First-principles data

Compound; Space group; System; Method; Remark; Result; measured
strontium magnesium selenide (SrMgSe2); No. 166; -1.5% biaxial strain in the (0001) plane ({111} of the parent cubic lattice); HSE03; -; "calculated widest gap near the Fermi level 3.083 eV; calculated gap between filled and empty levels 3.083 eV"; -
magnesium scandium gallium oxide (MgScGaO4); No. 160; -; PBE0; -; "calculated widest gap near the Fermi level 5.700 eV; calculated gap between filled and empty levels 5.700 eV"; -
Mg3 S1 Se2; No. 164; Al substituting for Mg (Al(Mg)) (next to 6 Se), 16.7% Al doping; PBEsol+D3; doubtful; calculated widest gap near the Fermi level 0.640 eV; -
ordered Mg0.5Zn0.5O; No. 166; neutral Mg vacancy (V(Mg)), 32-atom supercell; LDA; doubtful: the moment doesn't fit the electron count, so bands are partly filled on this k-mesh; "calculated widest gap near the Fermi level 2.252 eV; calculated gap between filled and empty levels 0.000 eV"; Mg0.5Zn0.5O (alloy, P63mc): band gap = 4.5 eV (film)
manganese(II) aluminate spinel; No. 227; Fe substituting for Mn (Fe(Mn)), substitution level 1/8; HSEsol; doubtful; calculated widest gap near the Fermi level 3.363 eV; -
Ga1 Na1 O6 Si2; No. 15; -; HSE06@PBE; -; "calculated widest gap near the Fermi level 5.948 eV; calculated gap between filled and empty levels 5.948 eV"; -
MgHgZnTe3; P3m1; neutral Mg-on-Zn antisite, 24-atom cell; LDA; -; "calculated widest gap near the Fermi level 0.424 eV; calculated gap between filled and empty levels 0.424 eV"; -
willemite-II trisilicon tetranitride; -; O substituting for N (O(N)), 12.5% O doping; GFN1-xTB (tight binding); -; "calculated widest gap near the Fermi level 3.572 eV; calculated gap between filled and empty levels 0.000 eV"; undoped Si3N4 (amorphous): band gap = 5.0 eV (stoichiometric)
InGaAl2N4; P-42m; neutral Ga vacancy, 32-atom cell; GGA-PBEsol; -; "calculated widest gap near the Fermi level 1.303 eV; calculated gap between filled and empty levels 0.000 eV"; -
Hg2GeO4; Fddd; -; PBE0@PBE; -; "calculated widest gap near the Fermi level 3.027 eV; calculated gap between filled and empty levels 3.027 eV"; -
Y3TlZnP4; P-43m; -; r2SCAN0; -; "calculated widest gap near the Fermi level 2.234 eV; calculated gap between filled and empty levels 2.234 eV"; -
ordered Hf0.5Zr0.5O2; No. 115; neutral Zr vacancy (V(Zr)), 48-atom supercell; r²SCAN; -; "calculated widest gap near the Fermi level 3.240 eV; calculated gap between filled and empty levels 0.960 eV"; -